Task: estimate the PBEsol result for Ga2AlB2P5 in R3m, No. 160.
Answer: volume 16.6 Å³ per atom

Q: What does r2SCAN give for LaFeO3 (lanthanum ferrite) in Imma, No. 74?
A: The volume is 12.2 Å³ per atom.
In the lab, LaFeO3 (Pnma) shows a volume of 12.14 Å³/atom (275 K, diffraction).

Q: What does r2SCAN give for Y2ScIrAl3Sn2 in Amm2, No. 38?
A: The volume is 21.1 Å³ per atom.

Q: What does HSE06 give for BaMgZn2 in R3m, No. 160?
A: The volume is 28.4 Å³ per atom.

Q: What does LDA give for ZrPo in P63/mmc (+1% uniaxial strain along [1-100])?
A: The volume is 25.1 Å³ per atom.
In the lab, unstrained ZrPo (P63/mmc) shows a volume of 24.30 Å³/atom (diffraction).

Q: What does SOGGA11 give for TaMoCo3Cu in R3m, No. 160 (remark: doubtful)?
A: The volume is 13.1 Å³ per atom.

Q: What does r2SCAN give for ZrNb2Al4 in I4/mmm, No. 139?
A: The volume is 17.5 Å³ per atom.

Task: estimate the PET-MAD-S 1.6 (machine-learned potential) result for Ag2CuPTe4 in I-4, No. 82.
Answer: volume 28.7 Å³ per atom

Q: What does rev-vdW-DF2 give for Hf2SnSe6 in R-3, No. 148?
A: The volume is 25.6 Å³ per atom.

Task: estimate the r2SCAN result for SnS (tin monosulfide) in P6_3mc, No. 186 (1.5 GPa).
Answer: volume 29.5 Å³ per atom
When SnS (Pnma) at ambient pressure is measured, the volume is 24.54 Å³/atom (diffraction).

Task: estimate the r2SCAN result for LaSO in Cmce, No. 64 (under biaxial strain of -2.4% in the (010) plane).
Answer: volume 18.9 Å³ per atom
Measurements on unstrained LaSO (Cmce) find a volume of 19.43 Å³/atom (diffraction).

Q: What does MACE-MPA-0+D3(BJ) (machine-learned potential) give for SnBi2ZrO6 in R3, No. 146?
A: The volume is 15.6 Å³ per atom.

Q: What does MACE-MPA-0 (machine-learned potential) give for MoNi3 in R-3m, No. 166?
A: The volume is 12.2 Å³ per atom.
When MoNi3 (Pmmn) is measured, the volume is 11.90 Å³/atom (diffraction).

Task: estimate the PBEsol result for Ba2UCdO6 in Fm-3m, No. 225.
Answer: volume 15.9 Å³ per atom

Task: estimate the r²SCAN+rVV10 result for MnSnSb2O8 in Cmmm, No. 65 (remark: not the ground state).
Answer: volume 11.8 Å³ per atom

Q: What does PBEsol give for NiCu4Al2 in R-3m (+0.8% uniaxial strain along [11-20])?
A: The volume is 12.1 Å³ per atom.

Q: What does r2SCAN give for NbMoCu2Al4 in C222, No. 21?
A: The volume is 14.6 Å³ per atom.

Task: estimate the MS-PBEl result for ScAgO2 in P3m1, No. 156.
Answer: volume 13.6 Å³ per atom

Task: estimate the PET-OMat-S (machine-learned potential) result for Ba2HfGeO6 in P4/mmm, No. 123 (ε_[100] = +1%, uniaxial).
Answer: volume 13.8 Å³ per atom

Task: estimate the LDA result for ZnPo in P63mc.
Answer: volume 30.8 Å³ per atom
When ZnPo (F-43m) is measured, the volume is 31.39 Å³/atom (diffraction).

Q: What does PET-MAD-S 1.6 (machine-learned potential) give for Mg3Hg2Se5 in I-4m2?
A: The volume is 27.7 Å³ per atom.

Q: What does HSE06 give for Sr2Sc2O5 in P4/mmm, No. 123?
A: The volume is 14.4 Å³ per atom.

Task: estimate the PBEsol result for ScV2Ga4 in I4/mmm, No. 139 (8 GPa).
Answer: volume 14.3 Å³ per atom

Task: estimate the r2SCAN result for TaPtSi in Pnma.
Answer: volume 15.1 Å³ per atom